L12 Pt3V, -1.5% biaxial strain in the (111) plane | DFT-r2SCAN | net moment 0.34 μB/atom; vs experiment: unstrained Pt3V (Pm-3m): saturation moment per atom = 0.025 μB (4.2 K, high-field magnetization to 150 kOe)
rhodochrosite (manganous carbonate) [R-3c, #167], -1% biaxial strain in the (10-10) plane | DFT-PBE | net moment 0.00 μB/atom
Cr2OTeI2 [Pmm2, #25] | r²SCAN+rVV10 | net moment 1.03 μB/atom
TiBrCl [P4/nmm, #129] | WC | net moment 0.67 μB/atom
NaCoIrO4 [P4122] | DFT-r2SCAN | net moment 0.40 μB/atom
MgGd2Si2 [P4/mbm] | PBE+U | net moment 0.00 μB/atom
Ni4Mn4P7 [I4/mmm, #139] | DFT-PBE | net moment 0.58 μB/atom
L12 Pd3Fe [Pm-3m, #221] | DFT-PBE | net moment 1.07 μB/atom; vs experiment: saturation moment per atom = 1 μB (Cu3Au type, approximate value)
NiPd [R-3m] | DFT-PBE | net moment 0.52 μB/atom
NiAuPtFe [Pmmm, #47], at 8 GPa | WC | net moment 0.00 μB/atom
YFeAsS [P4/nmm, #129], spins alternating (100) planes | PW91 | net moment 0.00 μB/atom
Cu2Ni2Co [I4/mmm, #139] | WC | net moment 0.55 μB/atom